{"formula": "HgBe4S2Te3", "sg": "R3m", "xc": "DFT (r2SCAN)", "calculated bandgap energy [eV]": 0.21}
{"formula": "ZrTaSTe3", "sg": "P3m1", "case": "-3% biaxial strain in the (0001) plane", "xc": "rVV10", "remark": "doubtful", "elastic strain energy [meV atom⁻¹]": 14.45}
{"formula": "MgZn3S2Se2", "sg": "Pmm2", "case": "on the lattice of CdZn3S2Se2", "xc": "DFT (r2SCAN)", "isotropic shear modulus μ (Hill approximation) [GPa]": 28.07, "VRH-averaged elastic modulus E [GPa]": 72.77, "ν_VRH": 0.296, "longitudinal wave speed c_L in a polycrystal [km/s]": 4.872, "transverse elastic wave velocity in the polycrystal [km/s]": 2.621}
{"formula": "ZrIrCuAl", "sg": "P4/nmm", "xc": "DFT (PBEsol)", "average volume per atom [Å³ per atom]": 15.4}
{"formula": "Pb2MgNSb", "sg": "P4/mmm", "xc": "hybrid DFT (HSE06)", "N(E) within ~0.2 eV of E_F [states/eV per atom]": 0.264}
{"formula": "MnCoSe2", "sg": "P-4m2", "xc": "r2SCAN+rVV10", "remark": "doubtful: it relaxed to a cell whose proportions differ from the given one's by over 8%", "N(E) within ~0.2 eV of E_F [states/eV per atom]": 0.670, "Fermi velocity averaged over the Fermi surface [10⁵ m/s]": 2.447, "spin polarization near the Fermi level [%]": -8.02, "max. atomic spin moment m_s [Bohr magnetons]": 4.234}
{"formula": "Fe2Ir", "sg": "C2/m", "xc": "optB88-vdW", "N(E) within ~0.2 eV of E_F [states/eV per atom]": 1.152, "spin polarization near the Fermi level [%]": 1.55, "max. atomic spin moment m_s [Bohr magnetons]": 2.252}
{"formula": "Si", "sg": "R-3m", "xc": "HISS+SOC", "remark": "doubtful: it relaxed to a cell whose proportions differ from the given one's by over 8%", "average volume per atom [Å³ per atom]": 13.8, "expt.": "Si (Fd-3m): volume 20.02 Å³/atom (298 K, diffraction)"}
{"formula": "MnSbS2Br", "sg": "C2/m", "case": "-3% biaxial strain in the (001) plane", "xc": "DFT (PBEsol)", "magnetic moment [μB/atom]": 1.00}
{"formula": "CsNiF3", "sg": "Pm-3m", "xc": "TASK", "remark": "not the ground state", "max. atomic spin moment m_s [Bohr magnetons]": 1.826, "expt.": "CsNiF3 (P63/mmc): ordered moment 2.26 μB (for Ni, neutron diffraction)"}
{"formula": "MgCu2SiSSe3", "sg": "Cm", "case": "-1.6% biaxial strain in the (001) plane", "xc": "hybrid DFT (HSE06)", "calculated bandgap energy [eV]": 2.27}
{"formula": "Ni2Fe2Co2Pd", "sg": "Cm", "case": "R3m order with 0% unlike pairs", "xc": "r2SCAN-L", "magnetic moment [μB/atom]": 1.49}
{"formula": "PdAuAl2", "sg": "P-3m1", "xc": "MACE-MPA-0 (machine-learned potential)", "remark": "doubtful: the cell is unstable against strain in DFT", "elastic constant C11 [GPa]": 88.70, "elastic constant C12 [GPa]": 100.8, "elastic constant C13 [GPa]": 89.99, "elastic constant C33 [GPa]": 211.9, "elastic constant C44 [GPa]": 54.74}
{"formula": "PtFeNi4", "sg": "Pmmm", "xc": "MACE-MPA-0 (machine-learned potential)", "isotropic shear modulus μ (Hill approximation) [GPa]": 92.24, "VRH-averaged elastic modulus E [GPa]": 241.1, "ν_VRH": 0.307, "longitudinal wave speed c_L in a polycrystal [km/s]": 5.439, "transverse elastic wave velocity in the polycrystal [km/s]": 2.871, "Debye temperature derived from elastic moduli [K]": 417.3}
{"formula": "InZrN2", "sg": "R-3m", "xc": "MS-B86bl", "remark": "doubtful: it includes the strain energy of another functional's geometry", "energy relative to the ordered P4/mmm structure [meV atom⁻¹]": 40.20}
{"formula": "AlB4P5", "sg": "Imm2", "xc": "MACE-MPA-0 (machine-learned potential)", "ΔH_f [eV atom⁻¹]": -0.28}